Calculations on Re (Fm-3m, no. 225) with EAM (force field) yield a volume per atom of 15 Å³ per atom. Experiment gives Re (P63/mmc) a volume of 14.71 Å³/atom (diffraction).
With DFT-PBEsol, we obtain for VTi2CN2 (P3m1, no. 156) an electronic DOS in a window of about ±0.2 eV centered on the Fermi energy of 0.440 states/eV per atom, a modulus of rigidity (Hill average) of 207.9 GPa, a Young's modulus (Voigt–Reuss–Hill average) of 507.8 GPa, an elastic tensor component C11 of 570.3 GPa, an elastic tensor component C12 of 151.5 GPa and an elastic tensor component C13 of 186.7 GPa.
Calculations on HgCdTe2 (P3m1, no. 156) with PET-OMAD-S (machine-learned potential) yield an elastic tensor component C44 of 9.98 GPa, a Poisson's ratio (Voigt–Reuss–Hill average) of 0.365, a longitudinal wave velocity of the polycrystalline aggregate of 2.837 km/s, a v_t (polycrystal) of 1.306 km/s and a θ_D from the mean sound velocity of 134.7 K.
With DFT-PBEsol, we obtain for Mg2SrAs2 (P-3m1, no. 164) a crystallographic density D_x of 3.860 g/cm³, a unit cell dimension a of 4.400 Å and a c-axis lattice parameter of 7.341 Å.
With DFT-PBEsol, we obtain for wurtzite MgSe (P63mc) (remark: without LO-TO splitting) a highest Γ-point phonon frequency of 288 cm-1.
With PET-OMat-S (machine-learned potential), we obtain for Ga3Ag2 (P-3m1, no. 164) a wavenumber of the lowest-lying optical phonon at the Brillouin zone centre (negative if imaginary) of 47.19 cm-1.
Calculations on Fe2VNbSb2 (P-4m2, no. 115) with DFT (LDA) yield a volume per atom of 16 Å³ per atom.
Calculations on galena (PbS) with vdW-DF-cx yield a computed minimum direct energy gap of 0.430 eV. In the lab, PbS (Fm-3m) shows a smallest direct gap of 0.41 eV (rocksalt, 300 K, direct).